First-principles data

## HfW2TaSi4 [Pm]
rVV10 results
remark: doubtful: it includes the strain energy of another functional's geometry
enthalpy of formation: -0.15 eV atom⁻¹

## AlTaS2Se2, sheet
PBE results
WF: 5.57 eV

## ordered Ti0.5Zr0.5O2 [Cmmm]
LDA results
remark: doubtful: it includes the strain energy of another functional's geometry
relative total energy (R-3m phase taken as zero): -63.54 meV per atom

## HfTa2Si6 [C222], ε_biax = +1.6% in the (010) plane
SCAN results
calculated Eg: 0.00 eV

## cadmium silicon arsenide [I-42d], cell parameters taken from ZnSiAs2
r²SCAN results
mh* (harmonic average over directions): 0.212 m_e

## W2SSeTe2 [P3m1], ε_biax = +1.5% in the (0001) plane
LDA results
total energy per atom referenced to zero strain: 6.148 meV per atom
average of the two in-plane principal stresses (tension taken as positive): 3.114 GPa

## Sr3ZrRuO7 [I4mm]
r²SCAN results
density of states N(E) averaged over approximately EF ± 0.4 eV: 0.179 states/eV per atom
spin polarization P close to the Fermi level: -84.69 %
max. atomic spin moment ms: 1.224 μB

## Hf2TiSe6 [P-3m1]
r²SCAN results
remark: doubtful: it includes the strain energy of another functional's geometry
enthalpy of formation: -1.46 eV atom⁻¹

## Ti6BSi2 [P-62m], ε_biax = +0.8% in the (0001) plane
PBEsol results
atomic volume: 14.4 Å3/atom
experiment: unstrained Ti6BSi2 (P-62m): volume = 14.86 Å³/atom (diffraction)

## Li3Zn [Fm-3m]
PBE results
lowest ω_opt(Γ) (< 0 if imaginary): 173.4 cm-1

## PbSnCl4, 2D form, uniaxially strained by +1% along a shortest lattice vector
HSE06@PBE results
remark: doubtful: the step to a band edge, which was taken from another method's bands, may not hold here
ionization energy: 7.43 eV

## NbMoN2 [P-6m2], cell parameters taken from WMoN2
PBEsol results
average nearest-neighbour interatomic distance: 2.163 Å
mean Nb-site bond distance (CN = 6): 2.187 Å

## PbSb2O6-type calcium metaantimonate
LDA results
electron effective mass: 0.39 m_e

## Al6P5As [Pmm2]
PET-OMat-S (machine-learned potential) results
remark: without LO-TO splitting
top zone-centre optical mode: 452 cm-1

## Pd2RuNiGe2 [P-6m2], under 5 GPa pressure
PET-OMat-S (machine-learned potential) results
atomic volume: 13.8 Å3/atom

## Ni3AgCuIn [P-6m2], at 10 GPa
PBEsol results
a-axis length: 4.172 Å
lattice constant c: 4.989 Å
mass density: 10.21 g cm⁻³
average nearest-neighbour interatomic distance: 2.436 Å
distance from copper to the closest atom in its first coordination shell: 2.409 Å
longest Cu–neighbour distance in the first coordination sphere: 2.711 Å